First-principles data

crystal	symmetry	case	experiment	functional	remark	result
KLi2AsS4	I-42m	-	-	r2SCAN meta-GGA	-	low-frequency dielectric constant 7.1
wurtzite CdTe	P63mc	+4.5% shear strain between [11-20] and [1-100]	CdTe (P63mc): band gap = 1.47 eV (film, UV-Vis absorption)	B1WC	-	calculated lowest direct bandgap 1.540 eV; energy difference ΔE with respect to the unstrained lattice 3.034 meV/atom; shear stress 0.627 GPa
Cl4NaOTa	C2, monoclinic	-	-	r2SCAN+D3(BJ)	-	Hill-averaged shear modulus G_H 12.26 GPa; Young's modulus E in the Hill approximation 31.34 GPa; Poisson's ratio (Voigt–Reuss–Hill average) 0.278
nitrogen(IV) oxide (NO2)	P-1, triclinic	at 8 GPa	NO2 (P21/c) at ambient pressure: volume = 13.54 Å³/atom (228 K, diffraction)	sX-LDA	-	volume 9.1 Å³ per atom
Cd2HgS2Te	P3m1	-	-	r2SCAN meta-GGA	-	frequency of the lowest Γ-point optical mode (negative values denote imaginary frequencies) 19.87 1/cm
L21 HfPd2Sn	-	(001)-plane biaxial strain: -1.6%	-	r2SCAN meta-GGA	-	volume 17.7 Å³ per atom
NbSiW	Pnma, orthorhombic	-	-	r2SCAN meta-GGA	-	ΔE_f -0.44 eV atom⁻¹
AuCl3Pb	Pm, monoclinic	-	-	r2SCAN meta-GGA	-	mass density 5.225 g cm⁻³; ⟨d_NN⟩ 2.418 Å; lattice parameter along the a axis 5.471 Å; unit-cell parameter b 4.465 Å; lattice parameter c 6.997 Å; lattice angle β of the conventional cell 108.3 degrees
BaCu2S3SeTi	P1, triclinic	-	-	AK13	doubtful	m_e* 1.54 m₀
Al2CuPt3	P4/mmm, tetragonal	in the Rh3CuAl2 lattice	-	HSE06 hybrid DFT	-	calculated electronic band gap 0.00 eV
Se3Sr	Pc, monoclinic	-	-	r2SCAN+D3(BJ)-ATM	doubtful: it includes the strain energy of another functional's geometry	ΔE_f -1.16 eV atom⁻¹
GaAl2N3	P4/nmm	at 20 GPa	GaAl2N3 (alloy, P63mc): band gap = 4.87 eV (film, optical transmittance and reflectance)	DFT-LDA	-	calculated electronic band gap 2.73 eV
MgPb2S4Sn	P2/m, monoclinic	under uniaxial strain of +1.2% in the [100] direction	-	DFT-LDA	-	energy difference ΔE with respect to the unstrained lattice 0.626 meV/atom; uniaxial stress σ (positive in tension) 0.728 GPa
ordered BaSe0.8Te0.2	I4/m, tetragonal	-	-	DFT (PBEsol)	-	calculated lowest direct bandgap 1.800 eV
Ga3Ge2NiSc3	P-62m, hexagonal	-	-	r2SCAN meta-GGA	-	room-temperature resistivity 42.6 μΩ·cm
O2Sb2Te	I4/mmm, tetragonal	-	-	LDA (VWN)	-	DOS within ~0.2 eV of E_F 0.096 states/eV per atom
ordered Mg0.25Cd0.75S	I-42m, tetragonal	-	-	HSEsol	-	calculated electronic band gap 2.60 eV
ordered ScOI0.75Br0.25	Cm, monoclinic	-	-	rVV10	-	frequency of the lowest Γ-point optical mode (negative values denote imaginary frequencies) 24.58 1/cm
Pb2PtS6	C2/m, monoclinic	-	-	rev-vdW-DF2	without LO-TO splitting	maximum zone-center phonon frequency (no LO-TO splitting) 319 1/cm
MgSnV	P4/nmm, tetragonal	at 4 GPa	-	r2SCAN meta-GGA	-	lattice parameter along the a axis 3.992 Å; lattice parameter c 7.001 Å; mass density 5.772 g cm⁻³; ⟨d_NN⟩ 2.779 Å; Sn-site bond length averaged over the 9 nearest neighbours 2.803 Å
ordered LiAlSe0.5Te1.5	P3m1, trigonal	-	-	optB86b-vdW	doubtful: it includes the strain energy of another functional's geometry	ΔE_f -0.14 eV atom⁻¹
CrMo2Ta3	P4/mmm, tetragonal	-	-	DFT (PBEsol)	-	stiffness matrix element C33 399.3 GPa; stiffness matrix element C44 53.53 GPa; Poisson's ratio (Voigt–Reuss–Hill average) 0.357; aggregate compressional wave velocity V_P 4.975 km s⁻¹; speed of sound (shear waves, polycrystal) 2.343 km s⁻¹; Debye temperature Θ_D from the average sound velocity 313.6 K
Bi2O7Si2	C2/m, monoclinic	at 3 GPa	-	r2SCAN meta-GGA	-	volume 13.4 Å³ per atom
Cu3Se3TaTe	R3m, rhombohedral	-	-	TM	-	calculated electronic band gap 1.36 eV